{"compound": "yttrium aluminum oxide YAl₃O₆", "space_group": "C2/m", "system": "under biaxial strain of -1.2% in the (001) plane", "method": "GGA-PBE", "volume [Å³ per atom]": 11.5}
{"compound": "In₂AlAsSb₂", "space_group": "P3m1", "system": "under biaxial strain of +1% in the (0001) plane", "method": "r²SCAN", "min. optical phonon freq. at Γ (imag. as negative) [cm-1]": 37.71}
{"compound": "klockmannite copper(II) selenide", "space_group": "P6₃/mmc", "method": "SCAN", "electronic density of states near the Fermi level (within about 0.4 eV) [states/eV per atom]": 0.321}
{"compound": "LaEuO3", "space_group": "P3m1", "method": "MACE-MPA-0 (machine-learned potential)", "remark": "without LO-TO splitting", "highest Γ-point phonon frequency [cm-1]": 418}
{"compound": "β-cristobalite silica", "space_group": "I4̄2d", "observed": "SiO2 (P3221): volume 12.55 Å³/atom (diffraction)", "method": "MACE-MPA-0+D3(BJ) (machine-learned potential)", "volume [Å³ per atom]": 14.8}
{"compound": "NaCl-type magnesium selenide", "observed": "MgSe (zinc blende, F-43m): band gap 4.05 eV (300 K)", "method": "PBE0", "theoretical band gap E_g [eV]": 3.40}
{"compound": "molybdenum diboride (MoB₂)", "space_group": "P6₃/mmc", "observed": "MoB2 (P6/mmm): volume 8.36 Å³/atom (diffraction)", "method": "GGA-PBEsol", "volume [Å³ per atom]": 9.4}
{"compound": "Fe4Ni", "space_group": "Fmmm", "method": "PET-OMat-S (machine-learned potential)", "min. optical phonon freq. at Γ (imag. as negative) [cm-1]": 51.13}
{"compound": "rubidium potassium aluminum fluoride Rb₂KAlF₆", "space_group": "Fm3̄m", "method": "r²SCAN", "volume [Å³ per atom]": 16.2}
{"compound": "β-potassium carbonate", "system": "ε = +1.5% along [010], all other strain components zero", "method": "GGA-PBE", "energy difference ΔE with respect to the unstrained lattice [meV/atom]": 0.653, "uniaxial normal stress (compression negative) [GPa]": 1.003}
{"compound": "B6AsSb5", "space_group": "P3m1", "method": "SevenNet-0 (machine-learned potential)", "volume [Å³ per atom]": 17.6}
{"compound": "MnSbS₃", "space_group": "C2/m", "method": "DFT-LDA", "theoretical band gap E_g [eV]": 0.32}